First-principles data

Within r2SCANh, Ba8Ca8La8Bi7AsO48 (space group C2/m) is found to have an E_f of -2.63 eV atom⁻¹.

Within r²SCAN, argutite (GeO2) is found to have an E_f of -1.81 eV atom⁻¹. When GeO2 (P42/mnm) is measured, the formation enthalpy is -580.1 kJ/mol (298.15 K).

Within r2SCAN+rVV10, Bi4GeSe7 (space group No. 164) is found to have an E_f of -0.39 eV atom⁻¹.

Sr2ZnO3 (space group No. 36) was studied in HSE, where its E_f equals -2.28 eV atom⁻¹.

Th2TiO6 (space group P212121) was studied in r2SCAN+U, where its E_f equals -3.89 eV atom⁻¹.

Y2ThIr (space group No. 62) was studied in r²SCAN, where its E_f equals -0.59 eV atom⁻¹.

AlB2-type TaB2 (space group P6/mmm) was studied in r²SCAN, where its E_f equals -0.68 eV atom⁻¹. Measurements on it find a formation enthalpy of -52 kcal/mol (hexagonal).

Within r2SCANh, CaV3O8 (space group No. 11) is found to have an E_f of -2.77 eV atom⁻¹.